r2SCANh run on MgZn2Al3Sb3Te3 (P21) finished: computed bandgap energy = 2.40 eV
HSE run on Hf4 O11 Te1 (P-1) finished: computed bandgap energy = 4.23 eV
HSE06+D3 run on Ba1 Hg1 Mg1 Sb2 (Pnma) finished: computed bandgap energy = 0.35 eV
HSE run on In4 S3 (P2/m) finished: computed bandgap energy = 1.30 eV
HSE06 with spin-orbit coupling run on Ag1 Ga1 Hg2 S4 (Pmn2_1) finished: computed bandgap energy = 1.26 eV
DD-RSH-CAM with spin-orbit coupling run on Br3 Mg1 Na1 (Pnma) finished: computed bandgap energy = 6.36 eV
HSE run on Ag3CuSi2Te6 (P1) finished: computed bandgap energy = 1.02 eV
r2SCANh run on PtSbAs (Pca21) finished: computed bandgap energy = 0.49 eV
DD-RSH-CAM with spin-orbit coupling run on beryllium selenate (BeSeO4) (C222_1) finished: computed bandgap energy = 9.06 eV
HSE run on germanium(IV) oxide (GeO2) (P-62c) finished: computed bandgap energy = 5.38 eV; vs observed: GeO2 (rutile, P42/mnm): band gap 4.6 eV (single crystal, spectroscopic ellipsometry)
r²SCAN run on sodium metaborate (NaBO2) (R-3c) finished: computed bandgap energy = 3.83 eV
r²SCAN run on Co1 P1 Ru1 Si1 (Pmn2_1) finished: computed bandgap energy = 0.00 eV
HSE run on half-Heusler LiMgSb (F-43m) finished: computed bandgap energy = 1.66 eV
r2SCANh run on Al1 In2 N3 (Cmc2_1) finished: computed bandgap energy = 2.02 eV
r²SCAN run on Al1 Cs1 Si16 (Fd-3m) finished: computed bandgap energy = 1.12 eV
DD-RSH-CAM with spin-orbit coupling run on Al1 O3 Rh1 (R-3) finished: computed bandgap energy = 4.63 eV
r²SCAN run on Ir2 Pa2 Sn1 (P4/mbm) finished: computed bandgap energy = 0.00 eV
r2SCAN+rVV10 run on C6 Cs4 N6 Ru1 (C2/m) finished: computed bandgap energy = 4.61 eV
HSE run on Bi1 Cs1 Zn1 (P6_3/mmc) finished: computed bandgap energy = 0.00 eV
HSE run on O6 Sc1 V2 Zr1 (R3) finished: computed bandgap energy = 1.07 eV
r²SCAN run on B1 C5 Li2 (Cmcm) finished: computed bandgap energy = 0.00 eV
DD-r2SCANH with spin-orbit coupling run on HgBeTe2 (I-42d) finished: computed bandgap energy = 1.69 eV
HSE run on Ga1 Ir1 Si1 (Aea2) finished: computed bandgap energy = 0.65 eV
HSE run on EuTa2WS6 (Amm2) finished: computed bandgap energy = 1.57 eV